Computed values

- orthorhombic HfSi2O6 (No. 21), 2 GPa: PBEsol volume 17 Å³ per atom
- 1T-titanium diselenide (No. 164), 3 GPa: optB88-vdW volume 21 Å³ per atom; vs experiment: TiSe2 (P-3m1) at ambient pressure: volume 21.80 Å³/atom (diffraction)
- Bi2Sb2STe5 (Pm), +1.5% uniaxial strain along [100]: PBE+D3(BJ) volume 31 Å³ per atom
- perovskite potassium magnesium fluoride: optB88-vdW volume 13 Å³ per atom; vs experiment: volume 12.70 Å³/atom (diffraction)
- monoclinic Co2PdPbO4 (No. 10): PET-OMat-S (machine-learned potential) volume 12 Å³ per atom
- matlockite-type SrFCl (No. 129): PBE volume 20 Å³ per atom; vs experiment: volume 19.74 Å³/atom (diffraction)
- orthorhombic ZnMgO2 (No. 31), -0.5% (001) biaxial strain: PBEsol volume 12 Å³ per atom
- trigonal Ga2PAs (No. 156): PBE volume 22 Å³ per atom
- HfZrO4 (Pmmn), at 1.5 GPa: PET-OMAD-S+D3(BJ) (machine-learned potential) volume 11 Å³ per atom
- rhombohedral LaSb5O12 (No. 166): PBEsol volume 14 Å³ per atom; vs experiment: volume 13.96 Å³/atom (293 K, diffraction)
- tetragonal cupric oxide (CuO) (No. 131), +1% (001) biaxial strain: LDA volume 10 Å³ per atom; vs experiment: unstrained CuO (C2/c): volume 10.13 Å³/atom (diffraction)
- beta-tin, -1.5% (001) biaxial strain: GFN1-xTB (tight binding) volume 22 Å³ per atom; vs experiment: unstrained Sn (I41/amd): volume 27.06 Å³/atom (298 K, diffraction)
- rock-salt LaN (Fm-3m): WC volume 18 Å³ per atom; vs experiment: volume 18.62 Å³/atom (diffraction)
- fcc silver, +2% uniaxial strain parallel to [001]: EAM (force field) volume 17 Å³ per atom; vs experiment: unstrained Ag (Fm-3m): volume 16.87 Å³/atom (diffraction)
- trigonal B6As5N (No. 157): MACE-MPA-0+D3(BJ) (machine-learned potential) volume 12 Å³ per atom
- Li7NbO6 (R3): PET-OMAD-S (machine-learned potential) volume 9 Å³ per atom
- Al4As3Sb (R3m), -1% biaxial strain in the (0001) plane: GFN1-xTB (tight binding) volume 22 Å³ per atom
- trigonal ZnCdTe2 (No. 156), -2% uniaxial strain parallel to [11-20]: bond-order (force field) volume 30 Å³ per atom
- La2ScAlO6 (C2/m), -1.5% biaxial strain in the (100) plane: r²SCAN volume 12 Å³ per atom
- W2F5 (Imma): PBE (remark: doubtful: the cells may be in different spin or electronic states, so their differences needn't come from the stated change) volume 18 Å³ per atom
- PtSi (Pm-3m), at 12 GPa: PET-MAD-S 1.6 (machine-learned potential) volume 14 Å³ per atom; vs experiment: PtSi (Pnma) at ambient pressure: volume 14.79 Å³/atom (diffraction)
- TlAsGe2N4 (I-4), at 8 GPa: PBEsol volume 13 Å³ per atom
- cubic Cs2GeI6 (No. 225), -3.6% uniaxial strain parallel to [110]: PBEsol volume 40 Å³ per atom
- trigonal MgGe2PbO5 (No. 156), 1.5 GPa: rVV10 volume 15 Å³ per atom